Simulation summary

compound, symmetry, system, method, result, expt.
Al2B4NAs5, No. 8, -, HSE06, theoretical smallest direct gap 0.828 eV, -
Pd2Ga3, No. 194, -, PET-OMat-S (machine-learned potential), volume 17.8 Å³/atom, -
manganese monotelluride (MnTe), No. 194, -, PBEsol, volume 21.5 Å³/atom, volume = 25.08 Å³/atom (diffraction)
C6H18B3Cl6N3Pb3, No. 161, -, rVV10, elastic constant C33 18.42 GPa; elastic constant C44 4.57 GPa; Poisson's ratio (Hill average) 0.304, -
YAuSnS3, Cmcm, +0.75% biaxial strain in the (001) plane, HSE06, theoretical band gap 1.46 eV, -
W2MoSe6, No. 187, pressurized to 1.5 GPa, r2SCAN+D3(BJ), lattice constant a 3.283 Å; lattice constant c 19.72 Å; density 8.459 g/cm³; mean distance to the nearest neighbour 2.523 Å; shortest distance from Mo to its first shell of neighbours 2.519 Å; longest distance from Mo to its first shell of neighbours 2.519 Å, -
KNCO, No. 160, -, optB88-vdW, volume 19.5 Å³/atom, -
scandium trichloride (ScCl3), -, sheet, r²SCAN, electron affinity 4.18 eV, -